Hf3B2N in P-3m1, -2.4% uniaxial strain along [0001] by SCAN+rVV10 → density of states within about 0.2 eV of the Fermi level 0.240 states/eV per atom
YMnCuAs2 in I-4m2, on the lattice of YMnCuP2 by r2SCAN (remark: doubtful: it relaxed to a cell whose proportions differ from the given one's by over 8%) → density of states within about 0.2 eV of the Fermi level 0.536 states/eV per atom, spin polarisation near the Fermi level -35.67 %, largest spin moment on one atom 3.425 μB
NpSi3 in P4/mmm by PBEsol+SOC → density of states within about 0.4 eV of the Fermi level 0.982 states/eV per atom, largest spin moment on one atom 1.248 μB, largest orbital moment on one atom, in size 1.046 μB
calcite-type AlBO3 in R-3c by PBEsol → hole mass (harmonic mean over directions) 1.253 m_e
Ta7Ni in Im-3m, +2.25% biaxial strain in the (110) plane by EAM (force field) → energy relative to the unstrained cell 13.80 meV/atom, mean in-plane stress, positive in tension 5.496 GPa
ordered Hg0.25Zn0.75S in P-43m, P-43m order by HSE06 → volume 21 Å³/atom
1T-TiTe2 in P-3m1, +1% uniaxial strain along [11-20] by LDA → volume 24 Å³/atom; vs observed: unstrained TiTe2 (P-3m1): volume = 26.76 Å³/atom (diffraction)
Tl2LiMnH6 in P-3m1 by LDA → density of states within about 0.2 eV of the Fermi level 0.324 states/eV per atom, spin polarisation near the Fermi level -95.38 %, largest spin moment on one atom 1.567 μB, magnetocrystalline anisotropy (positive for an easy axis) -0.007 meV/atom, magnetocrystalline anisotropy per volume (positive for an easy axis) -0.106 MJ/m³, orbital moment of the most magnetic element 0.002 μB
Sc4Pd2AgIn in R-3m, -0.5% biaxial strain in the (11-20) plane by r2SCAN → lattice constant c 23.45 Å, density 6.570 g/cm³, mean distance to the nearest neighbour 2.877 Å, shortest distance from Sc to its first shell of neighbours 2.840 Å, longest distance from Sc to its first shell of neighbours 3.379 Å, strain normal to the (11-20) plane 0.517 %
Mg4HgPbSe4Te2 in Cm by PBEsol → hole mass (harmonic mean over directions) 0.938 m_e
Rb2UBr6 in Fm-3m, +4.5% biaxial strain in the (001) plane, other dimensions held by HSE06 → net moment 0.2 μB/atom
MnS2 in P-3m1 by LDA+SOC → net moment 0.9 μB/atom